We ran r2SCAN on Hg₃FeO₆ [P1̄, triclinic] and found that its shear elastic modulus is 17 GPa and its Young's modulus is 46 GPa.
When AsPo₂ [P2₁/c, monoclinic] is calculated with HSE06, the calculated E_gap is 0.26 eV.
When Cu₃TaTe₃Se [R3m, rhombohedral] is calculated with r2SCAN, the shear elastic modulus is 24 GPa and the Young's modulus is 58 GPa.
We ran r2SCAN on Rh₁₃Ag₃In₁₄ [P3̄m1, trigonal] and found that its magnetization M is 0.00 μ_B/atom.
When Cs₃Ag [P6̄2m, hexagonal] is calculated with r2SCAN (remark: the magnetic order is undecided), the largest atom-resolved magnetic moment is 0.03 μB, the magnetization is 0.01 T and the Fermi-level spin polarization magnitude is 31 %.
We ran r2SCAN on LuPb3 [Pm-3m] and found that its mass density is 11.77 g cm⁻³, its ΔE vs. competing phases is 42 meV per atom, its cohesive energy (E_coh) is 3.42 eV/atom and its density of states at the Fermi energy is 0.62 per eV per atom.
When LiInTe₂ [P4̄m2, tetragonal] is calculated with r2SCAN+rVV10 (remark: without LO-TO splitting), the highest optical phonon frequency at Γ is 333 1/cm.
When the (110) facet of LiGaGe₂N₄ [Pc, monoclinic] is calculated with r2SCAN (remark: may be polar), the surface formation energy is 1.86 J m-2.
When WRe [P4₂/mmc, tetragonal] is calculated with r2SCAN, the formation energy is 0.07 eV/atom.
We ran r2SCAN+rVV10 on 2H-ZnS and found that its bulk elastic modulus is 81 GPa. When it is measured, the bulk modulus is 76 GPa (single crystal).
When Na₆AgF₁₂ [P1̄, triclinic] is calculated with r2SCAN, the largest atom-resolved magnetic moment is 0.48 μB.
We ran r2SCAN on MgV2N3 [P63/mcm] and found that its calculated E_gap is 0.00 eV.
We ran HSE06 on Sr₂AuSb [Fm3̄m, cubic] and found that its calculated E_gap is 0.85 eV.
When B₄AsP₃ [Pmn2₁, orthorhombic] is calculated with HSE06, the formation energy is -0.38 eV/atom.
We ran r2SCAN on Mn₂TiO₆ [P1, triclinic] and found that its calculated Eg^dir is 1.70 eV.
When Ti₃VRu [R3m, rhombohedral] is calculated with r2SCAN, from the Fermi surface, the average plasma frequency ωp is 2.58 eV.
We ran r2SCAN+rVV10 on Li₅Ir₄F [P6₃/mmc, hexagonal] and found that its formation energy is -0.78 eV/atom.
We ran r2SCAN on Lu₆C₂O₂N [C2/m, monoclinic] and found that its formation energy is -1.84 eV/atom.
We ran Boltzmann equation in r2SCAN+rVV10 on NbSeBr3 [P2/c] and found that its proportion of κL due to wave-like phonon tunnelling at 300 K (Boltzmann equation, r2SCAN) is 9.00 %, its anisotropy factor κ_lat(max)/κ_lat(min) at T = 300 K from the BTE with the r2SCAN meta-GGA is 3.98, its lowest directional κL at 300 K (r2SCAN, phonon BTE) is 0.41 W/m-K, its ⟨Γ/ω⟩ (phonon BTE, r2SCAN, 300 K) is 2.30 % and its directionally averaged lattice thermal conductivity κL at 300 K from the r2SCAN phonon BTE is 0.93 W/m-K.
We ran r2SCAN+rVV10 on LuPtP [F-43m] and found that its mean atomic volume is 18.7 Å³ per atom.
We ran r2SCAN on Li₃Mn₄As₄ [P4̄2m, tetragonal] and found that its formation energy is -0.60 eV/atom.
When LaLu(BO₃)₂ [P2₁/m, monoclinic] is calculated with r2SCAN, the magnetization M is 0.00 μ_B/atom.
We ran Boltzmann equation in r2SCAN+U on MnScAsO₆ [P312, trigonal] (temperature: 300) (remark: without scattering by spins) and found that its average κ_lat (r2SCAN+U, 300 K) is 17.6 W/m-K, its r2SCAN+U BTE phonon thermal conductivity κph in the direction of poorest heat conduction at 300 K is 12.42 W/m-K and its r2SCAN+U Boltzmann-transport phonon thermal conductivity anisotropy factor (highest/lowest direction) at T = 300 K is 1.62.
When D019 Ti₃Ga [P6₃/mmc, hexagonal] is calculated with r2SCAN, from the Fermi surface, the average plasma frequency ωp is 2.43 eV.